{"compound": "rhombohedral Hf5Tl2N3", "space_group": "R-3m, no. 166", "method": "r2SCAN", "cell volume per atom [Å3/atom]": 15.7}
{"compound": "orthorhombic palladium monosilicide", "experimental value": "volume = 14.51 Å³/atom (diffraction)", "method": "SCAN+rVV10", "cell volume per atom [Å3/atom]": 14.5}
{"compound": "Rb2PbBr4", "space_group": "C2/m", "method": "r2SCAN", "remark": "doubtful: it relaxed to a cell whose proportions differ from the given one's by over 8%", "cell volume per atom [Å3/atom]": 37.5}
{"compound": "orthorhombic Ba3ZrTi2O9", "space_group": "Amm2, no. 38", "method": "PBEsol", "cell volume per atom [Å3/atom]": 13.2}
{"compound": "monoclinic ordered Mg0.2Cd0.4Hg0.4Se", "space_group": "C2, no. 5", "method": "r2SCAN", "cell volume per atom [Å3/atom]": 28.6}
{"compound": "tetragonal CdRuNi2C", "space_group": "P4/mmm, no. 123", "system": "+1.5% uniaxial strain along [100]", "method": "PBEsol", "cell volume per atom [Å3/atom]": 11.9}
{"compound": "chalcopyrite-type zinc germanium phosphide", "experimental value": "volume = 20.05 Å³/atom (diffraction)", "method": "PBEsol", "cell volume per atom [Å3/atom]": 19.7}
{"compound": "cubic SiC2N4", "space_group": "Pn-3m, no. 224", "system": "+1.2% biaxial strain in the (111) plane", "method": "r2SCAN+rVV10", "cell volume per atom [Å3/atom]": 20.6}